{"formula": "MgCd3Te4", "sg": "Amm2", "xc": "RS-DDH", "calculated bandgap [eV]": 1.94}
{"formula": "CoBiS", "sg": "Pmn2_1, #31", "xc": "WC", "DOS near EF (about ±0.2 eV) [states/eV per atom]": 0.384}
{"formula": "BeCd4Se5", "sg": "R3m, #160", "xc": "PBEsol", "elastic constant C13 [GPa]": 40.38, "elastic constant C33 [GPa]": 102.4, "elastic constant C44 [GPa]": 14.85, "Poisson's ratio from the Hill-averaged bulk and shear moduli": 0.365, "polycrystalline P-wave velocity [km s⁻¹]": 3.715, "speed of sound (shear waves, polycrystal) [km s⁻¹]": 1.712}
{"formula": "bismuthinite (bismuth(III) sulfide)", "sg": "Pnma, #62", "case": "uniaxial strain ∥ [001]: -0.8%", "xc": "HSE06+D3(BJ)", "mean atomic volume [Å^3/atom]": 23.5, "experimental value": "unstrained Bi2S3 (Pnma): volume = 25.11 Å³/atom (diffraction)"}
{"formula": "ordered In0.25Ga0.25Al0.5N", "sg": "Cm, #8", "xc": "PET-OMAD-S (machine-learned potential)", "Debye characteristic temperature from elastic data [K]": 593.9}
{"formula": "monoclinic copper germanium sulfide", "sg": "Cc, #9", "xc": "MACE-MPA-0 (machine-learned potential)", "remark": "without LO-TO splitting", "ω_max(Γ) [cm-1]": 354}
{"formula": "LaMnSbO6", "sg": "P312, #149", "case": "under biaxial strain of -3% in the (10-10) plane, other dimensions fixed", "xc": "HSE06", "remark": "without LO-TO splitting", "ω_max(Γ) [cm-1]": 751}
{"formula": "AgCuGa2Se2Te2", "sg": "C2", "xc": "SevenNet-l3i5 (machine-learned potential)", "mean atomic volume [Å^3/atom]": 27.0}
{"formula": "AuNiSb", "sg": "F-43m, #216", "xc": "MACE-MPA-0 (machine-learned potential)", "polycrystalline P-wave velocity [km s⁻¹]": 3.236, "speed of sound (shear waves, polycrystal) [km s⁻¹]": 1.094, "Debye characteristic temperature from elastic data [K]": 139.1}
{"formula": "ordered Sr0.5Ca0.5TiF5", "sg": "C2, #5", "xc": "evGW@r2SCAN", "calculated bandgap [eV]": 7.26}
{"formula": "LiNiP", "sg": "P4/nmm, #129", "xc": "vdW-DF3-opt1", "DOS near EF (about ±0.2 eV) [states/eV per atom]": 0.685}
{"formula": "KRbLaYTe4", "sg": "P2/m, #10", "xc": "PBEsol", "mean atomic volume [Å^3/atom]": 37.0}
{"formula": "ordered Ge0.2Si0.8", "sg": "C2/m, #12", "xc": "PBEsol", "mean atomic volume [Å^3/atom]": 20.5}
{"formula": "Hg2Zn", "sg": "P-3m1, #164", "xc": "optB88-vdW", "remark": "doubtful: it relaxed to a cell whose proportions differ from the given one's by over 8%", "mean atomic volume [Å^3/atom]": 23.9}
{"formula": "strontium selenate (SrSeO4)", "sg": "I4_1/a, #88", "case": "under biaxial strain of -2.25% in the (001) plane, other dimensions fixed", "xc": "PBEsol", "static dielectric constant κ": 9.7}
{"formula": "ZnP2", "sg": "P-3m1", "xc": "rVV10", "E_form [eV atom⁻¹]": 0.13, "experimental value": "ZnP2 (phase not stated): formation enthalpy = -101.7 kJ/mol (298 K)"}
{"formula": "AuAg3", "sg": "P6_3/mmc, #194", "xc": "PBEsol", "E_form [eV atom⁻¹]": -0.03}
{"formula": "TaAl2", "sg": "Cmcm, #63", "xc": "TM", "calculated bandgap [eV]": 0.00}
{"formula": "Au8OF6", "sg": "R-3, #148", "xc": "r2SCAN+D3(BJ)-ATM", "mean atomic volume [Å^3/atom]": 15.4}
{"formula": "Cd5HgS4Se2", "sg": "P3m1, #156", "xc": "PBEsol", "mean atomic volume [Å^3/atom]": 25.9}
{"formula": "LiAlSnS4", "sg": "I-4, #82", "xc": "r2SCAN", "mean atomic volume [Å^3/atom]": 23.4}
{"formula": "In2Ga3SbAs4", "sg": "R3m", "xc": "optB88-vdW", "E_form [eV atom⁻¹]": -0.19}
{"formula": "CdSbP", "sg": "C2, #5", "case": "uniaxial strain ∥ [100]: +1%", "xc": "PBEsol", "remark": "without LO-TO splitting", "ω_max(Γ) [cm-1]": 416}
{"formula": "ZnHfBi", "sg": "P4/nmm, #129", "xc": "PET-OMat-S (machine-learned potential)", "lowest zone-centre optic mode frequency (negative when imaginary) [cm-1]": 55.03}
{"formula": "rock-salt titanium mononitride", "sg": "Fm-3m, #225", "case": "ε_biax = +1.5% in the (001) plane", "xc": "r2SCAN+D3(BJ)", "mean atomic volume [Å^3/atom]": 9.6, "experimental value": "unstrained TiN (Fm-3m): volume = 9.49 Å³/atom (diffraction)"}
{"formula": "ordered RuAl0.5Ga0.5", "sg": "P4/mmm, #123", "xc": "HSE12", "mean atomic volume [Å^3/atom]": 13.2}
{"formula": "Sr2Bi3", "sg": "Immm, #71", "xc": "PBEsol", "compression modulus [GPa]": 38}
{"formula": "ordered Mg0.5Hg0.5O", "sg": "R-3m, #166", "xc": "MACE-MPA-0 (machine-learned potential)", "arithmetic mean of the Voigt and Reuss shear moduli [GPa]": 29.76, "Young's modulus (Voigt–Reuss–Hill average) [GPa]": 80.16, "elastic constant C11 [GPa]": 127.8, "elastic constant C12 [GPa]": 39.74, "elastic constant C13 [GPa]": 45.19, "elastic constant C33 [GPa]": 341.7}
{"formula": "NbRu2", "sg": "P63/mmc", "case": "on the lattice of MoRu2", "xc": "PBEsol", "calculated bandgap [eV]": 0.00}
{"formula": "aluminium phosphide (AlP)", "sg": "P4_2/mnm, #136", "xc": "LDA", "calculated bandgap [eV]": 1.63, "experimental value": "AlP (F-43m): band gap = 2.45 eV (300 K, indirect)"}
{"formula": "ordered Si0.75Ge0.25SSe", "sg": "Imm2, #44", "xc": "HSE06+D3(BJ)", "directional harmonic mean hole mass ⟨1/mh*⟩⁻¹ [m₀]": 0.901, "arithmetic mean of the Voigt and Reuss shear moduli [GPa]": 11.76, "Young's modulus (Voigt–Reuss–Hill average) [GPa]": 29.95, "highest zone-center phonon frequency of the computed cell [cm-1]": 603.2, "mixing enthalpy with respect to Cmmm SiSSe and Cmmm GeSSe [meV atom⁻¹]": 1.729, "Poisson's ratio from the Hill-averaged bulk and shear moduli": 0.274}
{"formula": "ordered Hg0.25Zn0.75S0.25Te0.75", "sg": "R3m, #160", "xc": "SevenNet-l3i5 (machine-learned potential)", "lowest zone-centre optic mode frequency (negative when imaginary) [cm-1]": 21.34}